Calculated properties

Task: estimate the HSEsol result for MnSrCs2I5Br (No. 107).
Answer: volume 42.4 Å^3/atom

Task: estimate the TPSS result for fluorite-type PtAl2 (Fm-3m) (+2.4% uniaxial strain along [111]).
Answer: volume 17.4 Å^3/atom
When unstrained PtAl2 (Fm-3m) is measured, the volume is 17.20 Å³/atom (diffraction).

Task: estimate the MS2 result for intermetallic TiNbAl (No. 194).
Answer: volume 16.6 Å^3/atom

Q: What does AM05 give for Al2NiIr2Zr3Mg (No. 38)?
A: The volume is 16.9 Å^3/atom.